Simulation summary

- Ag<sub>4</sub>Hg<sub>3</sub>Sn<sub>2</sub>Se<sub>9</sub> (Cm, monoclinic): r2SCAN+rVV10 magnetic moment 0.00 μB/atom
- UMoC<sub>2</sub> (Pnma, orthorhombic): DFT-PBEsol cell volume per atom 12.2 A^3/atom [experimental value: volume 12.54 Å³/atom (diffraction)]
- L12 Pd<sub>3</sub>Au: DFT (r2SCAN) (remark: the magnetic order is undecided) max. atomic moment 0.25 μB, magnetic polarization J 0.14 T, magnitude of the spin polarization at the Fermi level 34 %, energy gain of the FM state over the most stable alternative spin configuration 3 meV per magnetic atom
- Ca<sub>3</sub>Pd<sub>2</sub>Ga<sub>9</sub>(012) surface (Immm, orthorhombic): DFT (r2SCAN) E<sub>vac</sub> − E<sub>F</sub> 3.62 eV
- dilithium oxide (Fm-3m, cubic): derived from r2SCAN, and from the RPA on the lowest face (on RPBE's orbitals, with r2SCAN's relaxation) Griffith fracture toughness (RPA) 0.477 MPa √m
- Sc<sub>16</sub>AlGe<sub>15</sub>O<sub>56</sub> (R-3m, rhombohedral): DFT (r2SCAN) (remark: the magnetic order is undecided) max. atomic moment 0.02 μB, magnetic polarization J 0.01 T, magnitude of the spin polarization at the Fermi level 38 %
- Sr<sub>3</sub>Ca<sub>4</sub>PbCo<sub>4</sub>(PO<sub>4</sub>)<sub>8</sub> (P1, triclinic): r2SCAN+U magnetic moment 0.00 μB/atom
- X1-Sm<sub>2</sub>SiO<sub>5</sub>: DFT (r2SCAN) cell volume per atom 13.2 A^3/atom
- Ba<sub>2</sub>InGaO<sub>5</sub>(141) surface (Imma, orthorhombic): the study of adsorption in HSE06+D4 (starting from r2SCAN's structures) ΔE<sub>ads</sub> of F (HSE06-D4) -0.894 eV
- In2SnSe4 (C2/m): r2SCAN+rVV10 incompressibility 46 GPa
- ThReB<sub>4</sub>(010) surface (Cmmm, orthorhombic): r2SCAN+rVV10 E<sub>vac</sub> − E<sub>F</sub> 3.22 eV
- Sc2GeSe4 (Fd-3m): HSEsol formation energy per atom -1.39 eV per atom